At the OFR2 level, D022 zirconium trialuminide shows a density of states N(E) averaged over approximately EF ± 0.2 eV of 0.340 states/eV per atom and a ⟨vF⟩ of 6.004 10⁵ m/s. At the HSE06 hybrid DFT level, Co2SbAsS2 (P21, #4) (uniaxial [001] strain of +3%, laterally clamped) shows an average nearest-neighbor distance of 2.325 Å, a distance from antimony to the closest atom in its first coordination shell of 2.447 Å and a maximum distance from Sb to its first-shell neighbors of 2.516 Å. At the DFT (PBEsol) level, ordered MgSe0.25Te0.75 (Pm, #6) shows a heat of formation of -0.91 eV per atom. When Cr2B (I4/mcm) is measured, the volume is 9.67 Å³/atom (diffraction). At the PET-OMat-S (machine-learned potential) level, dichromium boride (I4/mcm, #140) shows a volume of 9.4 Å^3/atom. At the rVV10 level, Tl2MgSe4 (R-3m, #166) shows a volume of 29.5 Å^3/atom. According to SevenNet-0 (machine-learned potential), CdMg2BN3 (P63/mmc, #194) has an elastic stiffness coefficient c44 of 20.85 GPa, a Poisson's ratio from the Hill-averaged bulk and shear moduli of 0.357, an isotropic aggregate VP of 5.855 km/s, a transverse acoustic velocity vT in polycrystalline form of 2.760 km/s and an elastic-constant Debye temperature TD of 383.6 K. According to GFN1-xTB (tight binding), zirconium trisulphide (P21/m, #11) (remark: doubtful: it relaxed to a cell whose proportions differ from the given one's by over 8%) has a volume of 18.9 Å^3/atom. According to BLYP, Al3SrSi (I4mm, #107) has a volume of 23.0 Å^3/atom. According to r2SCAN+rVV10, Ni4PdCr (F-43m, #216) (remark: not the ground state) has a density of states N(E) averaged over approximately EF ± 0.2 eV of 1.707 states/eV per atom, a spin polarization around the Fermi energy of -4.25 % and a maximum local spin moment of 3.448 μB. According to PET-OMat-S (machine-learned potential), ScFe2VN (P4/mmm, #123) has a GH of 57.20 GPa, a Hill Young's modulus EH of 146.1 GPa, a highest Γ-point phonon frequency of the simulation cell of 646.2 cm⁻¹, a Poisson's ratio from the Hill-averaged bulk and shear moduli of 0.278, an isotropic aggregate VP of 5.508 km/s and a transverse acoustic velocity vT in polycrystalline form of 3.057 km/s. According to Stillinger-Weber (force field), HgZn2Se2Te (Cm, #8) has a volume of 26.0 Å^3/atom. According to HSE12s, ordered PbSi0.5Ge1.5 (Cm, #8) (using the Sn2SiGe3 cell parameters) has a density of states N(E) averaged over approximately EF ± 0.2 eV of 0.022 states/eV per atom. According to DFT (PBEsol), zircon-type ScVO4 (I41/amd) has a transverse acoustic velocity vT in polycrystalline form of 3.522 km/s and an elastic-constant Debye temperature TD of 521.2 K. According to TM, LiRh2Zr (P4/mmm, #123) has a density of states N(E) averaged over approximately EF ± 0.2 eV of 0.446 states/eV per atom and a ⟨vF⟩ of 5.059 10⁵ m/s. According to MS0, As2O2Se (I4/mmm, #139) has a heat of formation of -0.50 eV per atom. According to r2SCAN meta-GGA, Li2BeSiTe4 (I-4, #82) has a volume of 27.6 Å^3/atom.